A15 V3Pt (Pm-3n), (001) in-plane biaxial strain of +0.8%
functional: MS-PBEl
atomic volume: 13.8 Å^3/atom
experimental value: unstrained V3Pt (Pm-3n): volume 13.89 Å³/atom (diffraction)

Pd5Ag (P4/mmm)
functional: DFT-LDA
atomic volume: 14.5 Å^3/atom

PbHgSTe (Pmm2)
functional: HSE06 hybrid DFT
atomic volume: 35.6 Å^3/atom

ZrCuPdAl (F-43m)
functional: DFT-LDA
atomic volume: 15.1 Å^3/atom

Ba2La4SO7 (R3m), (0001) in-plane biaxial strain of +3%
functional: r²SCAN+SOC
atomic volume: 22.5 Å^3/atom

Ga4TeSeS2 (Cm)
functional: DFT-LDA
atomic volume: 23.9 Å^3/atom

Pd4Si3Ge (Pm)
functional: r2SCAN meta-GGA
atomic volume: 15.1 Å^3/atom

LiNbPtZn (F-43m)
functional: DFT-LDA
atomic volume: 13.9 Å^3/atom